Calculated properties

Within DFT-PBEsol, a (100)-cut slab of MnGe4Se5 (about 9 Å thick, with Sn for the outermost Ge) is found to have an average distance from each atom to its closest neighbor of 2.608 Å, a separation of the outermost nuclei along the surface normal of 8.007 Å and a distance from a substituted site to the nearest host atom in the film of 2.745 Å.
Within DFT-PBEsol, Al3GaSb4O16 (C2, #5) is found to have a harmonic mean of the directional hole effective masses of 2.290 m_e and a mixing energy relative to GaSbO4 and AlSbO4 in the Pnc2 structure of 1.140 meV/atom.
NiAuAgIn2 intermetallic (P3m1, #156) was studied in DFT-HSE06, where its N(E) within ~0.4 eV of EF equals 0.391 states/eV per atom.
Within DFT-HSE06, In6PAsSb4 (P1, #1) is found to have a computed HOMO-LUMO energy gap ΔEHL of 0.131 eV.
Os4Sb4TeS3 (P1, #1) was studied in DFT-PBEsol (remark: doubtful), where its conduction-band effective mass equals 0.86 m_e.
Within DFT-HSE06, tantalum-site zirconium (6-fold site) in tantalum zinc carbide Ta3ZnC2 (P6_3/mmc, #194) (1 in 24) is found to have a N(E) within ~0.4 eV of EF of 0.299 states/eV per atom.
the Z-phase TaCrN (100) surface (4.5 Å film) was studied in TM (remark: doubtful), where its N(E) within ~0.2 eV of EF equals 0.659 states/eV per atom, its spin polarisation of the electronic states near the Fermi level equals 10.74 % and its maximum atom-resolved spin moment equals 2.252 Bohr magnetons.
IrRhSn (Pnma) was studied in DFT-r2SCAN, where its V/N equals 15.9 Å3/atom.
the potassium gadolinium sulfide KGdS2 (R-3m, #166) was studied in DFT-PBEsol, where its a-axis length equals 4.041 Å and its cell length c equals 21.72 Å. As measured, it has a = 4.072 Å (X-ray diffraction).
The (010) facet of TiMoAl2 intermetallic (Imm2, #44) (10.5 Å film) was studied in optB88-vdW, where its N(E) within ~0.2 eV of EF equals 0.689 states/eV per atom.
InSb3S6 (Cmc2_1, #36) was studied in sX-LDA, where its computed energy gap equals 1.69 eV.
The (100) surface of TiPt8 (I4/mmm) (16.6 Å film) was studied in DFT (LDA), where its N(E) within ~0.2 eV of EF equals 1.064 states/eV per atom.
Within DFT-PBEsol, Rh5NiIn6 intermetallic (P2/m, #10) is found to have a N(E) within ~0.4 eV of EF of 0.427 states/eV per atom.
LaNi2Al3 (P6/mmm) was studied in DFT-HSE06, where its N(E) within ~0.4 eV of EF equals 0.486 states/eV per atom.
Within DFT-r2SCAN, the (110) facet of HfPd2Au intermetallic (P4/mmm, #123) (4.8 Å film) is found to have a surface energy per unit area of 1.35 J/m^2.
Within DFT-r2SCAN, the (100) facet of Ir8Co intermetallic (I4/mmm, #139) (16.1 Å film) is found to have a magnetic moment per atom of 0.26 μB per atom.
The (11-20) facet of iridium silicide Ir3Si2 (P-3m1, #164) (7.9 Å film) was studied in optB86b-vdW, where its work function φ equals 5.28 eV.
Within DFT-r2SCAN, the (11-20) surface of KCaBiI6 (P312) (7.9 Å film) is found to have an EA of 4.08 eV.
Within DFT-HSE06, the zirconium aluminum chromium oxide Zr6AlCrO2 (Amm2, #38) is found to have a B0 of 150 GPa.
Within SCAN, CsICl6 (R-3m, #166) is found to have a harmonic mean of the directional hole effective masses of 1.046 m_e.
Zinc-site nickel (site 1 of 2) in CrZn6 intermetallic (I4/mmm, #139) (1 in 24) was studied in DFT-HSE06, where its N(E) within ~0.4 eV of EF equals 0.297 states/eV per atom, its spin polarisation of the electronic states near the Fermi level equals 1.92 %, its total magnetic moment per cell equals 0.610 Bohr magnetons and its maximum atom-resolved spin moment equals 3.689 Bohr magnetons.
Within DFT-HSE06, chlorine-site bromine (site 2 of 2) in strontium thallium tin chloride SrTl2SnCl6 (R3, #146) (1 in 18) is found to have a computed widest band gap in the vicinity of the Fermi level of 4.282 eV and a computed HOMO-LUMO energy gap ΔEHL of 4.282 eV.
Within HISS, a neutral germanium vacancy in V6Ge2P (P31m, #157) (27-atom cell) is found to have a N(E) within ~0.4 eV of EF of 0.434 states/eV per atom.
Zn substituting for Ti in B11 TiAu (P4/nmm) (1 in 16) was studied in DFT-PBEsol, where its substitutional energy equals 1.07 eV.
Sc4SbTe2S2 (C2/m, #12) was studied in DFT-r2SCAN, where its N(E) within ~0.4 eV of EF equals 0.332 states/eV per atom and its mixing energy relative to Sc4SbTe4 and Sc4SbS4 in the C2/m structure equals 9.094 meV/atom.
The (101) surface of RhCu4Zn5 (P4/mmm) (5.8 Å film) was studied in DFT-r2SCAN, where its N(E) within ~0.2 eV of EF equals 0.391 states/eV per atom.
The (100) surface of Ti2IrGe2 (P4/mnc) (12.8 Å film) was studied in DFT-HSE06 (remark: doubtful: it includes the strain energy of another functional's geometry), where its surface energy per unit area equals 1.59 J/m^2.
Strontium-site indium in Sr6GeO8 (Fm-3m, #225) (8.33% In) was studied in DFT-HSE06, where its computed widest band gap in the vicinity of the Fermi level equals 2.383 eV and its computed HOMO-LUMO energy gap ΔEHL equals 0.000 eV.
Within DFT-HSE06, palladium-site silver in sodium palladium hydride Na2PdH4 (I4/mmm, #139) (1 in 4) (remark: doubtful: it includes the strain energy of another functional's geometry) is found to have a substitutional energy of 3.18 eV.
Within DFT-r2SCAN, a neutral hafnium antisite on the silicon site (site 1 of 8) in hafnium titanium niobium silicide Hf2TiNbSi8 (Pm, #6) (24-atom cell) is found to have a N(E) within ~0.4 eV of EF of 0.357 states/eV per atom.
Within DFT (LDA), V3CrPt12 intermetallic (Im-3m, #229) is found to have a V/N of 14.2 Å3/atom.
the lanthanum bismuth sulfide La3BiS2 (P-3m1, #164) was studied in vdW-DF-C09, where its N(E) within ~0.2 eV of EF equals 0.481 states/eV per atom.